{"compound": "tetragonal BiAl2Se4", "space_group": "P4/nnc", "method": "r²SCAN+rVV10", "average volume per atom [Å³ per atom]": 27}
{"compound": "rhombohedral MoOs2Ir2", "space_group": "R-3m", "method": "DFT (LDA)", "average volume per atom [Å³ per atom]": 14}
{"compound": "Zr4InAl3C5Bi2", "space_group": "P-6m2", "method": "DFT (r2SCAN)", "average volume per atom [Å³ per atom]": 16}
{"compound": "tetragonal Hg2GeSiP4", "space_group": "I-4", "method": "DFT (r2SCAN)", "average volume per atom [Å³ per atom]": 22}
{"compound": "YNb2O6", "space_group": "Pmc21", "method": "DFT (r2SCAN)", "average volume per atom [Å³ per atom]": 13}
{"compound": "triclinic RbSeS", "space_group": "P-1", "method": "r²SCAN+rVV10", "average volume per atom [Å³ per atom]": 32}
{"compound": "MoGa31Sn8Sb16Te7I", "space_group": "Cm", "method": "r²SCAN+rVV10", "average volume per atom [Å³ per atom]": 29}
{"compound": "monoclinic Sb2Te3", "space_group": "P21/m", "experiment": "Sb2Te3 (R-3m): volume 31.97 Å³/atom (302 K, diffraction)", "method": "r²SCAN+D4", "average volume per atom [Å³ per atom]": 34}